AMSET (on r2SCAN's bands) predicts that CdAlSbSe [Cc] (light: sun, lifetime: 1, gap: HSE06, bands: semilocal) has a μ$_{n}$ in the cell of 771.9 cm2/V·s and a hole mobility μ$_{p}$ in the solar cell of 56.3 cm2/V·s. r2SCAN+U gives TiGeMoO$_{6}$ [P$\bar{4}$2$_{1}$m] an enthalpy of formation of -2.40 eV/atom. r2SCAN predicts that the (104) MnCa$_{2}$BaPHF$_{4}$ surface [P4/nmm] has an E$_{vac}$ − E$_{VBM}$ of 3.12 eV. r2SCAN gives Ga$_{16}$Co$_{7}$Cr [P4/mmm] an average volume per atom of 14.3 Å^3/atom. r2SCAN+rVV10 predicts that Ba$_{2}$Sb$_{2}$Te$_{5}$ [Pnnm] has a ρ of 5.82 g/cm³, an energy relative to competing phases of 7 meV/atom and a cohesive energy (E$_{coh}$) of 3.52 eV/atom. r2SCAN+rVV10 predicts that ZrSe$_{2}$ [R$\bar{3}$m] has an enthalpy of formation of -1.56 eV/atom. r2SCAN predicts that ScGe$_{3}$Te [P$\bar{3}$m1] has a ρ of 5.03 g/cm³, an energy relative to competing phases of 119 meV/atom, a cohesive energy (E$_{coh}$) of 4.06 eV/atom and a density of states at the Fermi level of 0.06 per eV per atom. r2SCAN+rVV10 gives CoTe$_{2}$ [R$\bar{3}$m] a total magnetic moment per atom of 0.00 Bohr magnetons per atom. r2SCAN+rVV10 predicts that the (11$\bar{2}$0) V$_{3}$LiTe$_{4}$ surface [P6$_{3}$/mmc] has a WF of 4.63 eV. r2SCAN gives GeMoO$_{4}$ [P2/c] a largest atomic magnetic moment of 0.38 Bohr magnetons, a spontaneous magnetization of 0.00 T and a magnetic energy difference ΔE = E$_{other}$ − E$_{FM}$ (lowest-energy other order) of -2 meV per magnetic atom. r2SCAN predicts that RhBa$_{3}$As$_{3}$ [P6$_{3}$] has an enthalpy of formation of -0.96 eV/atom. r2SCAN+DMFT at 600 K with a fixed double counting, paramagnetic predicts that CoGe [P2$_{1}$/c] (double counting: fixed, bands: r2scan, kelvin: 600) has a DMFT spectral gap in the paramagnetic state of 0.0 eV, a m*/m$_{DFT}$ from DMFT of 1.35, a DMFT electronic specific heat coefficient per formula unit of 0.8 mJ/(mol K²), a largest screened local moment along one axis from paramagnetic DMFT of 0.09 Bohr magnetons and a largest instantaneous local magnetic moment along one axis from DMFT of 1.37 Bohr magnetons. As measured, CoGe (P213) has a band gap of 0 eV (metallic, no gap). r2SCAN gives Ta$_{2}$In$_{2}$O$_{5}$ [P2$_{1}$/c] (without spin polarization) an average volume per atom of 16.5 Å^3/atom. r2SCAN+rVV10 gives PtLaPO [C2/m] an enthalpy of formation of -2.14 eV/atom. derived from diffusion Monte Carlo on cohesion (with LDA's fixed nodes) and from the RPA on formation and cohesion (on r2SCAN's orbitals) predicts that BAsO$_{4}$ [Cc] has a cohesive-energy deficit in the random-phase approximation (RPA) of 0.30 eV/atom. r2SCAN gives Fe6Sn2C [P-3m1] a ρ of 8.29 g/cm³, a cohesive energy (E$_{coh}$) of 4.53 eV/atom and a density of states at the Fermi level of 0.61 per eV per atom. r2SCAN gives BiOF [I-4] a modulus of rigidity (G) of 14 GPa and an E-modulus of 37 GPa. r2SCAN+rVV10 predicts that TiGaSbO$_{6}$ [P321] has an enthalpy of formation of -2.35 eV/atom. r2SCAN predicts that Ti$_{7}$Ge [Cm] has a ρ of 5.10 g/cm³, an energy relative to competing phases of 37 meV/atom, a cohesive energy (E$_{coh}$) of 4.80 eV/atom and a density of states at the Fermi level of 0.59 per eV per atom. r2SCAN+U+rVV10 gives SnPdNi$_{2}$O$_{5}$ [P1] a theoretical band gap of 0.12 eV. r2SCAN predicts that BaSrYNbO6 [F-43m] has a total magnetic moment per atom of 0.00 Bohr magnetons per atom. r2SCAN+U predicts that Mo$_{3}$O$_{5}$ [P$\bar{3}$c1] has a largest atomic magnetic moment of 1.69 Bohr magnetons and a spontaneous magnetization of 0.00 T. an optimally tuned hybrid with spin-orbit coupling predicts that ScLiTe$_{2}$ [R$\bar{3}$m] has a theoretical band gap of 1.22 eV. r2SCAN+rVV10 gives Mo$_{2}$Cu$_{2}$Te$_{5}$ [P1] a ρ of 7.39 g/cm³, an energy relative to competing phases of 18 meV/atom, a cohesive energy (E$_{coh}$) of 3.85 eV/atom and a density of states at the Fermi level of 0.09 per eV per atom. r2SCAN predicts that Mo$_{11}$Ni$_{4}$N$_{16}$ [P3m1] (remark: the magnetic order is undecided) has a total magnetic moment per atom of 0.08 Bohr magnetons per atom. r2SCAN+rVV10 gives AcAgS2 [R-3m] a ρ of 4.93 g/cm³, an energy relative to competing phases of 201 meV/atom and a cohesive energy (E$_{coh}$) of 4.78 eV/atom. r2SCAN predicts that WIn$_{2}$O$_{3}$ [Pmmm] has a total magnetic moment per atom of 0.00 Bohr magnetons per atom. r2SCAN+U predicts that Mn$_{2}$IF$_{3}$ [Pc] has a theoretical minimum direct band gap of 3.53 eV. r2SCAN gives the (10-12) surface of V2Cr2GaAl [P3m1] a surface energy σ of 2.07 J/m^2. r2SCAN gives In$_{2}$C [I$\bar{4}$m2] an enthalpy of formation of 0.82 eV/atom. HSE06 gives Ba3Mo2O5Cl2 [I4/mmm] an average volume per atom of 17.8 Å^3/atom. r2SCAN+U+rVV10 predicts that NaVWI6 [P42/m] has a ρ of 5.38 g/cm³ and an energy relative to competing phases of 88 meV/atom.